COS (R3m, No. 160) was studied in N12, where its calculated band gap equals 5.00 eV.

Ga3Os (P42/mnm, No. 136) (at 6 GPa) was studied in LDA, where its calculated band gap equals 0.58 eV.

ZrMn2O6 (P-31m) (at 10 GPa) was studied in r2SCAN0 (remark: not the ground state), where its calculated band gap equals 4.76 eV.

La4O9Sc2 (P-3m1, No. 164) (on the lattice of La4Y2O9) was studied in DD-RSH-CAM, where its calculated band gap equals 5.97 eV.

Within r2SCAN, GaInO4Zn (R3m, No. 160) (+1.5% uniaxial strain along [1-100]) is found to have a calculated band gap of 1.73 eV. Experiment gives unstrained GaInO4Zn (R-3m) a band gap of 3.27 eV (powder, optical gap).

O3PbTi (Imma, No. 74) was studied in PBEsol+U, where its calculated band gap equals 2.06 eV.

CaCdPH (P63mc) was studied in GW (G0W0 from HSE06), where its calculated band gap equals 2.44 eV.

Within HSE06, Ir3Ni2 (C2/m, No. 12) is found to have a calculated band gap of 0.00 eV.

AlIn4P5 (Imm2, No. 44) was studied in HSE06, where its calculated band gap equals 1.77 eV. As measured, Al0.2In0.8P (P63mc) has a band gap of 1.8 eV (nanostructure, 300 K, broad cathodoluminescence peak assigned to the shell).

Within SG4, CaZnSe2 (R-3m) is found to have a calculated band gap of 1.57 eV.

Within WC, AlBiO3 (P4mm, No. 99) (at 20 GPa) is found to have a calculated band gap of 1.80 eV.

Within HSEsol, kesterite Ag2SnTe4Zn (+2.25% biaxial strain in the (001) plane, other dimensions held) is found to have a calculated band gap of 0.78 eV.